Simulation summary

Q: What does PBE give for MgHfAs2 (R-3m) (remark: without LO-TO splitting)?
A: The top zone-centre optical mode is 233 cm-1.

Q: What does GFN1-xTB (tight binding) give for In3PAs2 (Imm2) (remark: without LO-TO splitting)?
A: The top zone-centre optical mode is 326 cm-1.

Q: What does PBEsol give for cubic potassium hexafluorosilicate (Fm3̄m) (remark: without LO-TO splitting)?
A: The top zone-centre optical mode is 717 cm-1.
In experiments on it, the highest zone-centre phonon is 722 cm⁻¹ (cubic, powder, infrared and INS).

Task: estimate the PBE result for Ge₃C (P3m1) (remark: without LO-TO splitting).
Answer: top zone-centre optical mode 597 cm-1

Q: What does PBE give for LiCuIBr (R3m) (remark: without LO-TO splitting)?
A: The top zone-centre optical mode is 332 cm-1.

Q: What does PBE+D3(BJ) give for gallium arsenide (-4.5% uniaxial strain along [111]) (remark: without LO-TO splitting)?
A: The top zone-centre optical mode is 283 cm-1.
As measured, unstrained GaAs (F-43m) has a highest zone-centre phonon of 269 cm⁻¹ (far-infrared ellipsometry).

Task: estimate the PBEsol result for wurtzite aluminum antimonide (+1% biaxial strain in the (11-20) plane) (remark: without LO-TO splitting).
Answer: top zone-centre optical mode 314 cm-1
In the lab, unstrained AlSb (F-43m) shows a highest zone-centre phonon of 319 cm⁻¹ (infrared reststrahlen reflectivity).

Task: estimate the MACE-MPA-0 (machine-learned potential) result for ScHfSi (P6₃/mmc) (remark: without LO-TO splitting).
Answer: top zone-centre optical mode 308 cm-1

Q: What does r2SCAN give for hexagonal close-packed lutetium (remark: without LO-TO splitting)?
A: The top zone-centre optical mode is 128 cm-1.

Q: What does MACE-MPA-0 (machine-learned potential) give for GdHgCd (P6₃/mmc) (remark: without LO-TO splitting)?
A: The top zone-centre optical mode is 136 cm-1.

Q: What does Stillinger-Weber (force field) give for CdHg2Te3 (P3m1) (remark: without LO-TO splitting)?
A: The top zone-centre optical mode is 198 cm-1.

Task: estimate the PET-MAD-S 1.6 (machine-learned potential) result for Ag₅CuIn₂ (Pm) (remark: without LO-TO splitting).
Answer: top zone-centre optical mode 167 cm-1

Task: estimate the PBE+D3(BJ) result for tantalum pentafluoride (I4/m) (remark: without LO-TO splitting).
Answer: top zone-centre optical mode 696 cm-1

Task: estimate the LDA result for CsCl-type AlRu (-1% uniaxial strain along [111]) (remark: without LO-TO splitting).
Answer: top zone-centre optical mode 337 cm-1

Q: What does PBE give for CaCd₂Sb₂ (P3̄m1) (remark: without LO-TO splitting)?
A: The top zone-centre optical mode is 157 cm-1.

Task: estimate the PBEsol result for rock-salt VN (Fm-3m) (remark: without LO-TO splitting).
Answer: top zone-centre optical mode 391 cm-1